compound, symmetry, method, volume [Å³ per atom], observed
CrO₄Sc, "I4₁/amd, no. 141", MACE-MPA-0 (machine-learned potential), 12, -
Al₃As₄Ca₄GaO₄, "Cm, no. 8", PBEsol, 18, -
ScCo2Ga3, Cmcm, MACE-MPA-0 (machine-learned potential), 15, -
tetragonal strontium titanate, "I4/mcm, no. 140", mBEEF, 12, volume = 11.84 Å³/atom (diffraction)